beta-Cu2O7V2 [C2/c] was studied in r2SCAN, where its maximum local spin magnetic moment μ_spin within a sphere equals 0.66 Bohr magnetons and its total energy of the lowest non-AM ordering minus that of the lowest AM ordering equals -9.3 meV per magnetic atom. Experimentally, Cu2O7V2 (Fdd2) has an ordered moment of 0.84 μB (for Cu, 5 K, neutron powder diffraction). Mn4Si2Y [Cmmm] was studied in r2SCAN, where its maximum local spin magnetic moment μ_spin within a sphere equals 3.45 Bohr magnetons. Within r2SCAN, Ga2Lu3Mn3Si [P-62m] is found to have a maximum local spin magnetic moment μ_spin within a sphere of 3.75 Bohr magnetons. BaGd2Te4 [Pnma] was studied in r2SCAN+rVV10, where its maximum local spin magnetic moment μ_spin within a sphere equals 7.03 Bohr magnetons and its total energy of the lowest non-AM ordering minus that of the lowest AM ordering equals -0.7 meV per magnetic atom. Within r2SCAN+rVV10, Li2Sr2Te5U [C2/m] is found to have a maximum local spin magnetic moment μ_spin within a sphere of 2.21 Bohr magnetons. Within r2SCAN, Fe2GaZn [P4/mmm] is found to have a maximum local spin magnetic moment μ_spin within a sphere of 2.77 Bohr magnetons and a total energy of the lowest non-AM ordering minus that of the lowest AM ordering of -327 meV per magnetic atom. CuF7Ru [Imma] was studied in r2SCAN+U, where its maximum local spin magnetic moment μ_spin within a sphere equals 1.57 Bohr magnetons, its avg. spin splitting (VBM − 1 eV to VBM) equals 0.053 eV, its mean spin splitting ⟨ΔEs⟩ of the empty bands (lowest 1 eV) equals 0.016 eV and its total energy of the lowest non-AM ordering minus that of the lowest AM ordering equals 0.4 meV per magnetic atom. Within r2SCAN+U+rVV10, RbFeCl4 [Pnma] is found to have a maximum local spin magnetic moment μ_spin within a sphere of 3.90 Bohr magnetons and a total energy of the lowest non-AM ordering minus that of the lowest AM ordering of -1.2 meV per magnetic atom. Within r2SCAN, CaCuO2 [Cmmm] is found to have a maximum local spin magnetic moment μ_spin within a sphere of 0.52 Bohr magnetons. When CaCuO2 (P4/mmm) is measured, the ordered moment is 0.51 μB (for Cu). Ca3Ni2O6 [I4/mmm] was studied in r2SCAN+U, where its maximum local spin magnetic moment μ_spin within a sphere equals 1.02 Bohr magnetons. Within r2SCAN, CeRhSb [Pnma] is found to have a maximum local spin magnetic moment μ_spin within a sphere of 0.85 Bohr magnetons and a total energy of the lowest non-AM ordering minus that of the lowest AM ordering of -6.5 meV per magnetic atom. Within r2SCAN+U, O3-CrNaO2 [R-3m] is found to have a maximum local spin magnetic moment μ_spin within a sphere of 2.45 Bohr magnetons.